Crystal	Space group	Case	Functional	Remark	Result	experiment
EuGe2-type CaSi2	P-3m1	-	r²SCAN+rVV10	-	magnetic moment 0.00 μB per atom	-
Rb2LiMoCl6	#225	(111) surface	r²SCAN+U+rVV10	-	surface energy 0.30 J/m²	-
HgSO4	#31	-	derived from HSE06, and from the study of doping limits (r²SCAN, against HSE06's band edges)	-	span between the two doping limits 2.09 eV	-
Al6Ge5	#167	-	r²SCANh	-	formation energy 0.04 eV per atom	-
Ag7Al	#123	-	r²SCAN	-	density 9.55 g/cm³; energy above competing phases 24 meV/atom; cohesive energy 2.98 eV/atom; states at Fermi level 0.27 per eV per atom	-
Ca2PbSnTe4	#123	-	HSE06	-	calculated least direct gap 0.75 eV	-
HfMoSb4	Cm	-	HSE06	-	calculated band gap 0.00 eV	-
Hf3Te4	#12	-	r²SCAN	-	bulk modulus 66 GPa	-
TlCu4Se3	#123	(001) surface	PBEsol	-	work function 3.56 eV	-
LiCuAl2Te4	#82	-	r²SCAN	-	shear modulus 20 GPa; Young's modulus 53 GPa	-
MgHf4N5	I4/m	(001) surface, slab: large	RPBE	-	adsorption energy of F by RPBE -2.38 eV	-
Tm2Be2GeO7	P-421m	-	r²SCAN	4f moments left out	magnetic moment 0.00 μB per atom	-
Ce2AuO2	#139	-	r²SCAN	the magnetic order is undecided	largest atomic moment 0.88 μB; magnetisation 0.24 T; size of the spin polarisation at Fermi level 48 %; lead of parallel spins over the best other order 1 meV per magnetic atom	-
ordered Hf0.5Zr0.5	#187	(21-30) surface	r²SCAN	-	surface energy 1.94 J/m²	-
D022 VAl3	-	(112) surface	learned potential, on a structure that it relaxed and DFT didn't	-	adsorption energy of CO by a learned potential, on a structure that it relaxed and DFT didn't -1.66 eV	-
Na2ZnSnS4	#7	-	HSE06	-	calculated band gap 3.25 eV	Na2ZnSnS4 (tetragonal, I-4): band gap 3.1 eV
Ti6CN	#163	-	LDA	-	repulsion by spin fluctuations μₛ 0.30	-
ScMoN2	#166	-	r²SCAN	-	shear modulus 170 GPa; Young's modulus 416 GPa	-
LaSb3O9	P21/m	-	r²SCAN	-	formation energy -1.97 eV per atom	-
chalcopyrite LiInTe2	-	-	the study of doping limits (r²SCAN+rVV10, against HSE06's band edges)	-	n-type doping limit below the conduction-band bottom 0.47 eV; p-type doping limit above the valence-band top 0.39 eV; lower doping limit 0.39 eV	-
RbCu2VS4	Ama2	-	r²SCAN	-	electrons' distance to the next band at their edge 0.05 eV; holes' least distance to the next band, among the states near their edge 0.01 eV; hole mass in the lightest direction 1.08 mₑ; hole mass in the heaviest direction 7.20 mₑ; distance from the holes' edge to the other spin's 0.00 eV; holes' distance to the next band at their edge 0.08 eV	-
Be5Te3Se2	I-4m2	-	HSE06	-	calculated least direct gap 2.68 eV	-
CNSF5	#62	(011) surface	r²SCAN+rVV10	-	ionization energy 9.55 eV	-
calcium-ferrite-type CaGa2O4	Pnma	-	an estimate of Ce³⁺'s light (r²SCAN+U ΔSCF and a learned potential's force constants, scaled to measurement)	-	estimated energy of Ce³⁺'s 5d-4f emission 2.48 eV	-